Computed values

InBAl<sub>2</sub>P<sub>4</sub> (space group P3m1) was studied in DFT-PBEsol, where its V/N equals 19.3 Å3/atom.
Within optB88-vdW, palladium diselenide (space group Pbca) (remark: doubtful: the cell's symmetry or starting geometry may have kept it from a lower structure) is found to have a density of electronic states g(E) within roughly 0.4 eV on either side of the Fermi level of 0.605 states/eV per atom.
Within DFT-r2SCAN, PbSn (space group P4/mmm) (remark: doubtful) is found to have a density of electronic states g(E) within roughly 0.2 eV on either side of the Fermi level of 0.571 states/eV per atom and a Fermi-surface average of v<sub>F</sub> of 12.35 10⁵ m/s.
Within GW (G0W0@PBE), RbBr (space group Pm-3m) (+1% biaxial strain in the (001) plane) is found to have a theoretical band-gap energy of 6.77 eV. Experiment gives unstrained RbBr (Fm-3m) a band gap of 7.7 eV (single crystal).
L10 TiGa (+2.4% biaxial strain in the (001) plane) was studied in DFT-r2SCAN, where its density of electronic states g(E) within roughly 0.2 eV on either side of the Fermi level equals 0.680 states/eV per atom, its Fermi-surface average of v<sub>F</sub> equals 4.498 10⁵ m/s, its energy relative to the unstrained structure equals 9.687 meV per atom and its average in-plane normal stress (+ tensile, − compressive) equals 4.250 GPa.
TiO2 (space group P3221) (-1.6% uniaxial strain along [1-100]) was studied in DFT-PBEsol, where its theoretical band-gap energy equals 3.40 eV. As measured, unstrained TiO2 (phase not stated) has a band gap of 3.2 eV.
GaTaCGe (space group P3m1) was studied in DFT-PBE, where its formation energy equals 0.27 eV/atom.
Within DFT-PBEsol, NaMgBO<sub>3</sub> (space group C2/c) is found to have a V/N of 10.0 Å3/atom. When NaMgBO3 (C2/c) is measured, the volume is 10.02 Å³/atom (295 K, diffraction).
NaSb (space group P2<sub>1</sub>/c) (-1.6% biaxial strain in the (100) plane) was studied in DFT-r2SCAN, where its maximum distance from Na to its first-shell neighbors equals 3.617 Å and its strain perpendicular to the (100) plane equals 1.005 %.
Within DFT-r2SCAN, SrBi<sub>2</sub>Cr<sub>2</sub>O<sub>7</sub> (space group C2) is found to have a theoretical gap between occupied and unoccupied bands at the sampled k-points (may overestimate the band gap, reported as 0 below 0.1 eV) of 1.55 eV.
WMo (space group Imma) (started as Imma) was studied in PET-MAD-S 1.6 (machine-learned potential), where its formation energy equals -0.01 eV/atom.
Within PBE+U, h-lutetium manganite (space group P6<sub>3</sub>cm) is found to have a V/N of 12.2 Å3/atom. In experiments on LuMnO3 (P63cm), the volume is 12.04 Å³/atom (diffraction).
Mo<sub>2</sub>S<sub>2</sub>SeTe (space group P3m1) was studied in r2SCAN+rVV10 (remark: without LO-TO splitting), where its top zone-centre optical mode equals 435 cm⁻¹.
Within HSEsol, Ce<sub>2</sub>ScLuO<sub>6</sub> (space group P3m1) is found to have a total magnetic moment per atom of 0.20 μB/atom.
Within RPBE, SiPb (space group I-4m2) (on the lattice of SiSn) is found to have a density of electronic states g(E) within roughly 0.2 eV on either side of the Fermi level of 0.402 states/eV per atom and a Fermi-surface average of v<sub>F</sub> of 12.87 10⁵ m/s.
Na<sub>2</sub>BaV<sub>2</sub>O<sub>7</sub> (space group Cmcm) was studied in DFT-r2SCAN, where its maximum atom-resolved spin moment equals 0.000 Bohr magnetons.